First-principles data

According to DFT (PBEsol), As₄Li₄NiPd [#12] ((001)-plane biaxial strain: -0.5%) has a cell volume per atom of 16.9 Å^3/atom.

According to DFT-LDA, AgMnPtSn [#216] (keeping the MnPtAgGe lattice) has a DOS within ~0.2 eV of E_F of 0.341 states/eV per atom, a mean carrier speed at the Fermi energy of 6.496 10⁵ m/s, a spin polarization P close to the Fermi level of -1.71 % and a largest local magnetic moment (spin contribution) of 3.400 μB.

According to DFT (PBE), AlFeLa₂O₆ [#225] (remark: not the ground state; doubtful) has a DOS within ~0.2 eV of E_F of 0.479 states/eV per atom and a spin polarization P close to the Fermi level of -99.99 %.

According to DFT (PBEsol), C₃Hf₄N [#65] has a DOS within ~0.2 eV of E_F of 0.166 states/eV per atom.

According to r2SCAN meta-GGA, Sb2AlAs3 [I-4m2] has a mass density of 4.825 g/cc, a mean nearest-neighbor separation of 2.613 Å, a unit-cell parameter a of 4.026 Å, a c of 21.03 Å and a Sb-site bond length averaged over the 4 nearest neighbours of 2.789 Å.

At the DFT (PBEsol) level, Sn3GeSi2N8 [Pm] (+3% biaxial strain in the (001) plane) shows a directionally averaged hole effective mass (harmonic mean) of 1.960 m₀, an elastic strain energy of 13.50 meV atom⁻¹ and an average in-plane normal stress (+ tensile, − compressive) of 5.347 GPa.

When Cd0.5Zn0.5S0.5Se0.5 (wurtzite, P63mc) is measured, the band gap is 2.45 eV (film, 300 K, optical transmission). At the DFT (PBEsol) level, ordered Cd₀.₅Zn₀.₅S₀.₅Se₀.₅ [#156] shows a calculated minimum direct energy gap of 0.471 eV.

In the lab, unstrained HgI2 (red, P42/nmc) shows a highest zone-centre phonon of 144 cm⁻¹ (single crystal, B1g mode; some weaker modes not observed, Raman). According to PBE+D3(BJ), alpha-mercuric iodide [#137] ((001)-plane biaxial strain: -2.4%) (remark: without LO-TO splitting) has an ω_max(Γ) of 137 1/cm.